DFT results

NbTeSe in P21/m, monoclinic by r²SCAN+rVV10 => bulk elastic modulus 44 GPa
MgZn3Te4 in P-43m, cubic by r²SCAN+rVV10 => bulk elastic modulus 48 GPa
PbGe3Se4 in R3m, rhombohedral by r²SCAN+rVV10 => bulk elastic modulus 38 GPa
Li2CdSiS4 in Pmn21 by DFT (r2SCAN) => bulk elastic modulus 44 GPa
Mn7F16 in P-1, triclinic by r²SCAN+U => bulk elastic modulus 62 GPa
Nb2BS in P63/mmc by DFT (r2SCAN) => bulk elastic modulus 191 GPa
MgWO4 in Cmmm, orthorhombic by DFT (r2SCAN) => bulk elastic modulus 155 GPa [experiment: MgWO4 (wolframite, P2/c): bulk modulus = 160 GPa (powder, high-pressure x-ray diffraction)]
Zn2Sn2As3N in C2, monoclinic by r²SCAN+rVV10 => bulk elastic modulus 78 GPa
Pr2MgPd2 in P4/mbm, tetragonal by DFT (r2SCAN) => bulk elastic modulus 70 GPa
MgPd2Al in P4/mmm by DFT (r2SCAN) => bulk elastic modulus 126 GPa
Ti3Nb13 in Amm2, orthorhombic by DFT (r2SCAN) => bulk elastic modulus 159 GPa
ErTa3O9 in P21/m, monoclinic by DFT (r2SCAN) => bulk elastic modulus 218 GPa